First-principles data

Task: estimate the DFT-PBE result for CoRu2Si6 [P-3m1].
Answer: calculated Eg 0.0 eV

Task: estimate the DFT-PBEsol result for CSi₃ [P3m1].
Answer: V/N 14 Å³ per atom

Q: What does HSE06@PBE give for Sn₄S₂SeTe [Pmm2] (remark: doubtful: the step to a band edge, which was taken from another method's bands, may not hold here)?
A: The calculated minimum direct energy gap is 0.597 eV.

Q: What does PBE+U give for AgMnF₅ [Immm]?
A: The cell parameter a is 3.915 angstrom, the b is 6.643 angstrom and the lattice constant c is 8.051 angstrom.

Task: estimate the r2SCAN+rVV10 result for Nb₆AlSiC₄ [P6̄m2] (remark: doubtful: it includes the strain energy of another functional's geometry).
Answer: heat of formation -0.7 eV atom⁻¹

Experimentally, TaAl3 (I4/mmm) has a formation enthalpy of -26.1 kcal/mol, or -0.283 eV/atom (298 K).
Task: estimate the DFT-PBE result for D022 tantalum trialuminide.
Answer: heat of formation -0.3 eV atom⁻¹

In experiments on InSb (F-43m), the shear modulus is 22.1 GPa (isotropic average of measured elastic constants), the Young's modulus is 61.9 GPa (zincblende, isotropic polycrystal average), the C11 is 67.2 GPa (single crystal, 298 K, adiabatic), the C12 is 37.9 GPa, the C44 is 30.27 GPa and the Poisson's ratio is 0.298 (isotropic average of measured elastic constants).
Task: estimate the PBE+D3(BJ) result for indium antimonide.
Answer: polycrystalline shear modulus in the Voigt-Reuss-Hill approximation 19.33 GPa, polycrystalline Young's modulus (Hill) 50.17 GPa, second-order elastic constant C11 58.21 GPa, second-order elastic constant C12 32.84 GPa, second-order elastic constant C44 25.65 GPa and ν_VRH 0.297

Q: What does DFT-PBEsol give for FeNiB2 [Amm2] (-1% uniaxial strain along [010])?
A: The net spin moment is 0.2 Bohr magnetons per atom.

Task: estimate the DFT-PBE result for FePtPdNi [Cmmm].
Answer: cell parameter a 7.500 angstrom, b 10.82 angstrom, lattice constant c 2.700 angstrom, ρ 12.61 g/cm^3 and mean distance to the closest neighbouring atom 2.602 angstrom

Q: What does DFT-PBEsol give for HfGeTiO₆ [P3m1] (remark: doubtful: it includes the strain energy of another functional's geometry)?
A: The heat of formation is -2.6 eV atom⁻¹.

Task: estimate the DFT-PBE result for PdNi [Pm3̄m].
Answer: ρ 10.31 g/cm^3, mean distance to the closest neighbouring atom 2.585 angstrom, cell parameter a 2.985 angstrom and min. NN distance for Pd 2.585 angstrom

Q: What does DFT-PBE give for Mg2CuO3 [Immm]?
A: The net spin moment is 0.2 Bohr magnetons per atom.

Task: estimate the DFT-r2SCAN result for ordered W₀.₅Mo₀.₅S₂ [Pm] (+1.5% biaxial strain in the (001) plane).
Answer: directionally averaged hole effective mass (harmonic mean) 0.583 mₑ

Q: What does PET-OMat-S (machine-learned potential) give for Hg₆SSe₂Te₃ [P3m1] (remark: without LO-TO splitting)?
A: The highest Γ-point phonon frequency is 226 cm^-1.

Experimentally, unstrained MnNi3 (Cu3Au type, ordered, Pm-3m) has an ordered moment of 3.18 μB (for Mn, 298 K, neutron diffraction).
Q: What does DFT (LDA) give for MnNi₃ [Pm3̄m] (on the lattice of MnPt3)?
A: The electronic density of states near the Fermi level (within about 0.2 eV) is 1.212 states/eV per atom, the avg. Fermi velocity vF is 2.448 10⁵ m/s, the spin polarization ratio near the Fermi energy is -56.47 % and the max. atomic spin moment ms is 3.592 Bohr magnetons.

Task: estimate the DFT (LDA) result for Pb₇Si [P3m1].
Answer: electronic density of states near the Fermi level (within about 0.2 eV) 0.370 states/eV per atom

Task: estimate the SevenNet-l3i5 (machine-learned potential) result for YSc4Al2N7 [I4mm].
Answer: V/N 11 Å³ per atom

Q: What does rVV10 give for Ge₂InGaTe₅ [P3m1] (at 1 GPa)?
A: The V/N is 29 Å³ per atom.

Task: estimate the DFT-PBE result for SnSi2C3 [P3m1] (remark: without LO-TO splitting).
Answer: highest Γ-point phonon frequency 866 cm^-1

Q: What does DFT-PBE give for ordered Ta₀.₂₅Nb₀.₇₅C [P6̄m2] (+1.6% biaxial strain in the (0001) plane)?
A: The lattice strain Δd/d0 of the (0001) planes is -0.510 %.

Q: What does vdW-DF-C09 give for La2FeScO6 [P4/mmm]?
A: The net spin moment is 0.2 Bohr magnetons per atom.

In experiments on unstrained ZnS (4H, P63mc), the band gap is 3.85 eV.
Q: What does HSE06@PBE give for 4H-zinc sulfide (-1.5% biaxial strain in the (0001) plane)?
A: The calculated minimum direct energy gap is 3.234 eV.

Q: What does PBEsol+D3 give for Al₆N₅P [Cm]?
A: The effective mass of electrons is 0.27 mₑ.

Q: What does DFT (LDA) give for ScGa2AlO6 [R3]?
A: The effective mass of electrons is 0.39 mₑ.